DFT results

Ag2MgGeSe4 (space group I-4); HSEsol; magnetization M 0.0 μ_B/atom
Lu2MnHf2N5 (lutetium manganese hafnium nitride) (space group C2/m); DFT-r2SCAN; theoretical electronic band gap 0.0 eV
Cu6Sn5 (space group C2/c); DFT-r2SCAN; theoretical electronic band gap 0.0 eV; vs experimental value: band gap 0 eV (metallic, no gap)
Al6In8ZnSiP16 (space group P-4); r2SCAN+rVV10; formation energy per atom -0.5 eV per atom
AgSbO3 (space group Cmce), (001) surface; DFT-r2SCAN; IP 5.8 eV
Na6HgTe3 (sodium mercury telluride) (space group P4/nmm); r2SCAN+rVV10; theoretical density 4.03 g cm⁻³; E_coh per atom 2.47 eV per atom
Y2ZnSe4 (yttrium zinc selenide) (space group Cmcm); r2SCAN+rVV10; theoretical density 4.71 g cm⁻³; formation energy ΔEcp relative to the most competing phases 89 meV atom⁻¹; E_coh per atom 4.73 eV per atom
RbCu2I3 (rubidium copper iodide) (space group Cmcm); DFT-r2SCAN; modulus of rigidity 7 GPa; E-modulus 18 GPa
NiAl7 intermetallic (space group Fm-3m); DFT-r2SCAN; theoretical density 3.46 g cm⁻³; formation energy ΔEcp relative to the most competing phases 111 meV atom⁻¹; E_coh per atom 3.82 eV per atom; density of states at the Fermi level 0.41 per eV per atom
TiCuSi (titanium copper silicide) (space group Pnma), (112) face; DFT-r2SCAN; workfunction 4.5 eV
Zr2IrAu3 intermetallic (space group Amm2); DFT-r2SCAN; theoretical density 14.65 g cm⁻³; formation energy ΔEcp relative to the most competing phases -14 meV atom⁻¹; density of states at the Fermi level 0.31 per eV per atom
vanadium arsenide (space group P63/mmc); r2SCAN+rVV10; modulus of rigidity 82 GPa; E-modulus 197 GPa
(10-11)-oriented titanium monoxide surface (space group P-62m), slab: large; RPBE; E_ads(H) from RPBE -0.76 eV
AlNbReO6 (space group Cmmm); DFT-r2SCAN; largest site-resolved magnetic moment 0.87 Bohr magnetons; Js 0.00 T; magnetic energy difference ΔE = E_other − EFM (lowest-energy other order) -163 meV per magnetic atom
Hf3FeSi3 (hafnium iron silicide) (space group Cmcm); DFT-r2SCAN; B0 160 GPa
CuIn15O24 (copper indium oxide) (space group R-3); DFT-HSE06; theoretical electronic band gap 2.6 eV